Computed values

With PBEsol, we obtain for Mg2RhCuO6 in R3 (remark: doubtful: the average over energy may be far from the value at the Fermi level itself, and can even change the other way) a density of states within about 0.2 eV of the Fermi level of 0.658 states/eV per atom.

Calculations on PbSn2HgSe4 in Cmmm, orthorhombic with r2SCAN yield an energy relative to the P2/m order of -0.706 meV/atom.

With TM, we obtain for Ti2CoPt2CuAl2 in P-4m2, tetragonal ([001]–[100] shear strain: +4.5%) (remark: not the ground state) a net magnetic moment of 0.25 μB/atom.

Calculations on Mg2AgAlTe4 in I-42m, tetragonal ((100)-plane biaxial strain: -0.5%) with DSH yield a calculated smallest direct gap of 2.967 eV.

With r2SCAN, we obtain for BaAuSn in P63/mmc (remark: doubtful: it includes the strain energy of another functional's geometry) a formation energy of -0.75 eV/atom.

With GAM, we obtain for CrRu2ZnN in P4/mmm a bulk modulus of 176 GPa.

With r2SCAN, we obtain for KMnBiCl6 in P312 a mean electron effective mass of 1.19 m_e.

With optB86b-vdW, we obtain for MnRu5Ga4 in P4/mmm a density of states within about 0.2 eV of the Fermi level of 0.735 states/eV per atom, a spin polarisation near the Fermi level of 15.99 % and a largest spin moment on one atom of 2.552 μB.

Calculations on SrSiCl6 in Fm-3m, cubic with PBEsol+D3 yield a calculated smallest direct gap of 2.621 eV.

Calculations on high-temperature hexagonal BaAl2O4 ((0001)-plane biaxial strain: +1.2%) with optPBE-vdW yield a volume of 15.6 Å³/atom. When unstrained BaAl2O4 (P6322) is measured, the volume is 14.88 Å³/atom (diffraction).

With LDA, we obtain for MoRuCoAl in Pmmm, orthorhombic (cell parameters taken from TaRuCoAl) a net magnetic moment of 0.39 μB/atom.

Calculations on CuMoO4-III with PBEsol (remark: not the ground state) yield a calculated band gap of 0.00 eV.

Calculations on Ag2B2S3Se in C2, monoclinic (C2 ordered phase, 54% dissimilar pairs) with RPA@r2SCAN (remark: doubtful: a label or description may not fit the structure that was computed) yield an energy relative to the C2 order with 46% unlike pairs of -0.168 meV/atom.

Calculations on Ag6Si2O7 in P2/c, monoclinic (uniaxial [010] strain of -1.5%) with GW (G0W0 from PBEsol) yield a calculated band gap of 1.06 eV.

With HSE06+D3, we obtain for δ-GaSe in P63mc (+2.4% shear strain between [11-20] and [0001]) a mean distance to the nearest neighbour of 2.453 Å, a shortest distance from Se to its first shell of neighbours of 2.457 Å and a longest distance from Se to its first shell of neighbours of 2.459 Å.

With LDA, we obtain for AuAlGeSe4 in I-4, tetragonal a hole mass (harmonic mean over directions) of 0.194 m_e, a shear modulus (Hill average) of 19.19 GPa, a Young's modulus (Hill average) of 50.65 GPa, an elastic constant C11 of 61.26 GPa and an elastic constant C12 of 35.92 GPa.